According to PBEsol, KCuTe (11-20) (No. 194) (slab thickness = 4.4 Å) has a surface energy of 0.36 J/m2. According to rVV10, VOF3 (Cmc21) has a volume of 12.8 Å³/atom. In the lab, VOF3 (P21/c) shows a volume of 13.02 Å³/atom (183 K, diffraction). According to PBEsol, NiAlO4 (No. 47) has an energy of formation of -1.50 eV/atom. At the LDA level, the (10-10) surface of Ti6In2O (P-3m1) (15.2 Å film) (remark: doubtful: it includes the strain energy of another functional's geometry) shows a surface energy of 1.94 J/m2. According to PBEsol+DMFT, Pd on the Co site in Co2B (No. 140) (1 in every 16 substituted) has a largest lasting moment of a d shell in the paramagnet of 0.538 μB and a largest instantaneous moment of a d shell of 1.516 μB. At the PBEsol level, a neutral Al vacancy (next to 11 Al, 1 Cu, 1 Ir and 2 Pt) in IrPt2CuAl8 (No. 21) (36-atom supercell, elemental reference states) shows a defect formation energy of 1.67 eV. At the LAK level, Nb on the Si site in Mg2SiO4 (No. 164) (1 in every 6 substituted) shows a net spin moment of the cell of 1 μB and a largest spin moment on one atom of 0.854 μB. At the PBEsol level, VPtPd6 (No. 123) shows a volume of 14.3 Å³/atom. According to PBEsol, a neutral O vacancy (4-fold site) in LiRuBi2O6 (No. 14) (40-atom simulation cell) (remark: not the ground state; doubtful: the moment doesn't fit the electron count, so bands are partly filled on this k-mesh) has a density of states within about 0.4 eV of the Fermi level of 0.364 states/eV per atom, a spin polarisation near the Fermi level of -19.71 %, a net spin moment of the cell of 9.026 μB and a largest spin moment on one atom of 1.322 μB. According to PET-OMat-S (machine-learned potential), TiMo2Al (1 1 0) (No. 216) (slab thickness = 4.4 Å) has a surface energy of 2.01 J/m2. At the LDA+U level, AlInV2O8 (No. 12) shows a volume of 11.8 Å³/atom. At the PBEsol level, Mg3Pt7 (1 0 0) (No. 12) (slab thickness = 20.8 Å) shows a surface energy of 1.63 J/m2.